According to DD-RSH-CAM, CaMg2P2 (P-3m1, No. 164) has a calculated excess of the least direct gap over the band gap by DD-RSH-CAM of 1.05 eV.
According to r2SCAN+rVV10, AgIn2AsTe2 (I-4m2, No. 119) has a density of 5.85 g/cm³, an energy above competing phases of 12 meV/atom and a cohesive energy of 3.08 eV/atom.
According to phonons alone in PBEsol, with the spins held in order, at 300 K, RbLa2Mn2O7 (I4/mmm, No. 139) has a phonon-limited resistivity at 300 K of 222.61 μΩ cm and a phonon-limited mean free path of electrons at 300 K of 2.6 nm.
According to an independent-particle absorption spectrum (r2SCAN, shifted to HSE06's gap), CaHf(BO3)2 (R-3) has a calculated height of the onset of absorption above the band gap of 0.05 eV, a birefringence at 589 nm of 0.068 and a refractive index at 589 nm of 1.77.
According to r2SCAN+U+rVV10, Mg2VWO6 (P1, No. 1) has a volume of 10.4 Å³/atom.
At the PBEsol level, C49 HfSi2 (Cmcm, No. 63) (compare: mixture) shows a volume in PBEsol of 15.86 Å³ per atom and a formation energy in PBEsol of -0.663 eV per atom. In experiments on it, the volume is 16.23 Å³/atom (diffraction).
At the r²SCAN level, CaSeO3 (Pnma, No. 62) shows a shear modulus of 32 GPa and a Young's modulus of 83 GPa.
At the r²SCAN level, the (100) surface of Ti3ON3 (I-43m) shows a work function of 3.91 eV.
According to HSE06, LiSm2GaO (P4/mmm) (remark: 4f levels left out) has a calculated band gap of 0.00 eV.
At the perturbation theory (r2SCAN) level, LiAlSe2 (Pna2_1, No. 33) shows an electronic permittivity, as AMSET was given it of 4.5.
At the r²SCAN level, Mg3Se2S (Cmc2_1, No. 36) shows a volume of 24.9 Å³/atom.
According to r2SCAN+rVV10, Y2In (P6_3/mmc, No. 194) has a density of 5.77 g/cm³, an energy above competing phases of -6 meV/atom, a cohesive energy of 4.28 eV/atom and a states at Fermi level of 0.59 per eV per atom.
At the r²SCAN level, a C2N2(102) slab (Pbca, No. 61) shows a surface energy of 0.05 J/m2.
According to strained cells' stresses (r2SCAN+rVV10), SiAsS (P-1, No. 2) has a longitudinal modulus, as AMSET was given it of 44 GPa.
According to PBEsol, L11 NiCu (R-3m, No. 166) has a shear modulus of 85 GPa and a Young's modulus of 223 GPa. Experimentally, Cu0.5Ni0.5 (alloy, Fm-3m) has a Young's modulus of 200 GPa (film, homogeneous annealed foil, (111) texture, in-plane, microtensile test).
According to r2SCAN+rVV10, MgZn3S4 (P-43m) has a density of 3.60 g/cm³, an energy above competing phases of 27 meV/atom and a cohesive energy of 3.52 eV/atom.